Computed values

Formula  Symmetry  Method  Remark  Result  experimental value
triclinic Pb$_{2}$RbSe$_{6}$Tl  P1  r2SCAN meta-GGA  -  calculated least direct gap 0.74 eV  -
orthorhombic HgS$_{4}$SiSr  Ama2  HSE06 hybrid DFT  -  calculated least direct gap 3.34 eV  -
rhombohedral HgO$_{6}$Ta$_{2}$  R32  r2SCAN meta-GGA  -  calculated least direct gap 2.27 eV  -
tetragonal Br$_{2}$I$_{2}$Th  I-4  HSE06 hybrid DFT  -  calculated least direct gap 3.57 eV  -
trigonal MoNe$_{2}$S$_{2}$  P3m1  HSE06 hybrid DFT  -  calculated least direct gap 2.18 eV  -
rhombohedral sodium hexafluorohafnate  R3  HSE06 hybrid DFT  -  calculated least direct gap 9.32 eV; density 3.84 g/cm³; energy above competing phases 30 meV/atom  -
Ra2ZnAs2  Ibam  HSE06 hybrid DFT  -  calculated least direct gap 1.41 eV  -
monoclinic HfI$_{4}$Zr  P2$_{1}$/m  HSE06 hybrid DFT  -  calculated least direct gap 0.74 eV; density 5.91 g/cm³; energy above competing phases 48 meV/atom  -
orthorhombic Al$_{2}$Lu$_{2}$O$_{7}$Sr  Cmcm  r2SCANh  -  calculated least direct gap 6.40 eV; density 7.70 g/cm³  -
orthorhombic BaCuS$_{3}$Sc  Cmcm  HSE06 hybrid DFT  -  calculated least direct gap 1.99 eV  optical gap = 2.06 eV (at an unstated temperature, by diffuse reflectance, on a powder)
Ce3AcTe2F8  Pmc21  r2SCAN+U  -  calculated least direct gap 1.36 eV  -
demicheleite-(Br) (bismuth sulfobromide)  -  HSE06 hybrid DFT  -  calculated least direct gap 2.83 eV  BiSBr (Pnma): smallest direct gap = 1.97 eV (nanostructure, diffuse reflectance)
tetragonal O$_{4}$ScU  I4/mcm  HSE06 hybrid DFT  -  calculated least direct gap 3.09 eV  -
rhombohedral BiIO$_{3}$Ra$_{2}$  R-3  HSE06 hybrid DFT  -  calculated least direct gap 4.79 eV  -
rhombohedral mercury selenide  R-3  HSE06 hybrid DFT  -  calculated least direct gap 1.18 eV  HgSe (F-43m): band gap = 0.0 eV (zero-gap material)
Cu3PtTe2I3  P-3m1  HSE06 hybrid DFT  -  calculated least direct gap 0.71 eV  -
orthorhombic magnesium silicon nitride  Pna2$_{1}$  HSE06 hybrid DFT  -  calculated least direct gap 5.98 eV  MgSiN2 (Pna21): smallest direct gap = 6.35 eV (film, optical transmittance)
AcThPSe3  P21/m  HSE06 hybrid DFT  -  calculated least direct gap 0.45 eV  -
monoclinic O$_{6}$PbSr$_{2}$Te  C2/m  r2SCAN meta-GGA  -  calculated least direct gap 3.23 eV  -
tetragonal HgNa$_{2}$S$_{2}$  I4/mmm  HSE06 hybrid DFT  -  calculated least direct gap 2.70 eV  -
monoclinic CuF$_{7}$FeSr  C2/c  HSE06 hybrid DFT  -  calculated least direct gap 4.33 eV  -
SrClF  R-3m  HSE06+D3  -  calculated least direct gap 6.91 eV; density 3.43 g/cm³; energy above competing phases 144 meV/atom  -
monoclinic LiOH·H$_{2}$O  C2/m  HSE06+D3  -  calculated least direct gap 7.01 eV; density 1.59 g/cm³; energy above competing phases -8 meV/atom  density = 1.51 g/cm³ (monoclinic)
monoclinic thallium niobate  C2/m  HSE06 hybrid DFT  -  calculated least direct gap 3.79 eV  -
KCaF3  Pm-3m  HSE06 hybrid DFT  -  calculated least direct gap 8.48 eV  KCaF3 (Pnma): band gap = 10.86 eV
K3AlH6  P21/c  DFT (PBE)  -  calculated least direct gap 2.93 eV  -
CsRbAu2I6  I-4m2  HSE06 hybrid DFT  -  calculated least direct gap 0.75 eV  -
Sr2CdBr6  R-3m  HSE06+D3  -  calculated least direct gap 3.80 eV; density 4.36 g/cm³; energy above competing phases 80 meV/atom  -
orthorhombic AgCsO$_{4}$P  Cmme  HSE06 hybrid DFT  -  calculated least direct gap 2.07 eV; density 4.42 g/cm³  -
Cr2V5O8  C2/m  r2SCAN+U  -  calculated least direct gap 1.21 eV  -
orthorhombic P$_{2}$Rb$_{2}$S$_{6}$  Immm  HSEsol  -  calculated least direct gap 2.78 eV; density 2.57 g/cm³; energy above competing phases -54 meV/atom  -
beta-thulium disilicate  -  HSE06 hybrid DFT  4f levels left out  calculated least direct gap 6.75 eV  -